First-principles data

Crystal  Space group  Case  Theory  Remark  Result  experimental value
kesterite-type Cu2ZnGeS4  -  (100)-plane biaxial strain: +3%  GGA-PBEsol  without LO-TO splitting  top zone-centre optical mode 350 cm-1  -
MgZn3S2Te2  R3m, rhombohedral  -  r²SCAN  -  lowest Γ-point phonon frequency excluding acoustic modes (imaginary reported as negative) 31.36 cm-1; average κ_L at room temperature 5.855 W m⁻¹ K⁻¹; κ_lat ⊥ c at room temperature 6.536 W m⁻¹ K⁻¹; mean κ_lat of the monoisotopic crystal at room temperature 6.034 W m⁻¹ K⁻¹  -
WTaPd4  P4/mmm, tetragonal  -  GGA-PBEsol  -  resistivity ρ at 300 K 11.8 μΩ cm  -
InGa2Al3As6  P3m1, trigonal  (0001)-plane biaxial strain: +4.5%  GGA-PBEsol  doubtful: the gap is so narrow that the bands may be crossed or inverted  theoretical direct band gap 0.098 eV  -
Mg2CdZnSe3S  Amm2, orthorhombic  -  r2SCAN+D3(BJ)-ATM  -  theoretical band gap 2.36 eV  -
Ti3Au  P4/mmm  on the lattice of Ti3Cu  GGA-PBEsol  -  theoretical band gap 0.00 eV  unstrained Ti3Au (A15, Pm-3n): band gap 0 eV (a metal, no gap)
ZnGa2O4  Imma  -  GGA-PBEsol  doubtful  hole conductivity effective mass (directional harmonic mean) 1.665 m_0  -
Mg3BN3  P4/mmm  -1.5% biaxial strain in the (001) plane  rMS-RPBEl  -  cell volume per atom 10.7 Å^3/atom  unstrained Mg3BN3 (P63/mmc): volume 12.46 Å³/atom (diffraction)
RbPbIrH6  P3m1, trigonal  at the lattice parameters of CsPbIrH6  mBJ  -  theoretical direct band gap 2.800 eV  -
TaZr2W3C3  P3m1, trigonal  -  r²SCAN  -  cell volume per atom 13.9 Å^3/atom  -
Pb2SeTe  Pmm2, orthorhombic  +2.4% uniaxial deformation along [010]  r²SCAN  -  total energy per atom referenced to zero strain 5.816 meV/atom; uniaxial stress σ (positive in tension) 2.262 GPa  -
BaReN3  Cmcm, orthorhombic  -  r²SCAN  -  heat of formation -0.45 eV per atom  -